According to MACE-MPA-0 (machine-learned potential), AuSb2 (Pa-3) has an average volume per atom of 26.0 Å^3/atom. In the lab, it shows a volume of 24.60 Å³/atom (diffraction).
According to HSE06@PBE, KLaHf2O6 (I-42m) (remark: doubtful) has a calculated band gap of 6.01 eV.
According to DFT-r2SCAN, AlGa$_{5}$P$_{6}$ (C222) (-2.4% isotropic strain within the (001) plane) has a static k value of 10.9.
According to DFT-PBEsol, HfZr3TiN5 (Cm) (-2.4% uniaxial strain along [001]) has a lattice parameter a of 10.50 Å, a lattice parameter b of 3.195 Å, a c lattice constant of 7.578 Å, a mass density of 8.490 g/cm^3, a mean nearest-neighbour distance of 2.201 Å and a shortest N–neighbor distance in the first coordination shell of 2.166 Å.